Computed values

compound & symmetry & method & remark & result & observed \\
\hline
scheelite-type CaWO$_4$ & - & B3LYP & - & unit cell dimension a 5.308 Å; lattice parameter c 11.543 Å & a = 5.243, c = 11.376 Å (scheelite, single crystal, single-crystal X-ray diffraction) \\
NaBa$_2$Cu$_3$S$_5$ & C2/m & HSE06 hybrid DFT & - & calculated minimum direct energy gap 2.19 eV & - \\
KEuPSe$_4$ & P2$_1$/m & RPBE & in its own antiferromagnetic order & magnetization M 0.0 Bohr magnetons per atom & - \\
C15b ZrNi$_5$ & - & revTPSS & - & Zr spin moment 0.02 μB; Ni spin moment 0.36 μB & - \\
higher manganese silicide Mn$_{15}$Si$_{26}$ & - & vdW-DF-cx & - & unit cell dimension a 5.460 Å; lattice parameter c 64.715 Å & a = 5.525 Å (298 K) \\
Zr$_5$Ge$_3$ & P6$_3$/mcm & rVV10 & - & V/N 20 Å^3/atom & - \\
monoclinic GaTe & - & r2SCAN meta-GGA & - & V/N 32 Å^3/atom & volume 29.94 Å³/atom (diffraction) \\
CeCoIn5 & P4/mmm & r²SCAN+D3 & in its own antiferromagnetic order & magnetization M 0.0 Bohr magnetons per atom & - \\
Ti2SnC MAX phase & P63/mmc & MS2 & - & E$_{form}$ -0.8 eV/atom & - \\
B2 RuAl & - & HSE06 hybrid DFT & - & compression modulus 226 GPa & bulk modulus 208 GPa \\
Sc2Co & I4/mcm & PBE+D3 & - & V/N 18 Å^3/atom & volume 19.04 Å³/atom (diffraction) \\
jeppeite (K$_2$Ti$_6$O$_{13}$) & C2/m & GGA-PBEsol & - & unit cell dimension a 15.560 Å; b 3.781 Å; lattice parameter c 9.104 Å; lattice angle β 99.73 ° & - \\
wurtzite-stannite Cu$_2$CdSiS$_4$ & - & GGA-PBEsol & - & V/N 19 Å^3/atom & volume 19.24 Å³/atom (diffraction) \\
LuAu$_2$ & I4/mmm & r²SCAN+D4 & - & unit cell dimension a 3.637 Å; lattice parameter c 8.883 Å & a = 3.623, c = 8.875 Å (MoSi2 type) \\
spinel ZnCo$_2$O$_4$ & - & vdW-DF3-opt2 & - & E$_{form}$ -1.4 eV/atom & - \\
NaBH4 & P42/nmc & vdW-DF2 & - & orientation-averaged shear modulus G 10.1 GPa; Young's modulus (isotropic average) 26.2 GPa; isotropic Poisson ratio ν 0.293 & - \\